Compound; Space group; System; Functional; Computed band gap [eV]; experiment
ordered Ta1.5Nb0.5Ru; Pm; -; HISS; 0.00; -
intermetallic CdIr2Ga2; P4/mbm; -; HSE06; 0.00; -
MgSe2 (magnesium selenide); P63/mmc; -; r²SCAN+D3(BJ); 0.00; -
intermetallic Mn3FeAl4; P4/mmm; -1.5% [001] uniaxial strain; MGGAC; 0.00; -
K2Ba2SbBi; P4mm; -; BLYP; 0.55; -
Cs2InH5 (cesium indium hydride); P4/mmm; +1% [110] uniaxial strain; DSH; 3.74; -
AsP; C2/m; at 0.5 GPa; HSE06; 0.00; AsP (alloy, Cmce) at ambient pressure: band gap = 0.23 eV (FTIR absorption)
Hg2ZnSeTe2; P3m1; at 4 GPa; r²SCANh; 0.27; -
intermetallic Hf5TaAg2; P-4m2; -2.4% [001] uniaxial strain; HSE06; 0.00; -
intermetallic ScTi2Mn3; P4/mmm; -; PBEsol; 0.00; -
intermetallic PtPd2Zn6; C2/m; -; HISS; 0.00; -
V2TaGe6 (vanadium tantalum germanide); C222; -; PBEsol+DMFT; 0.00; -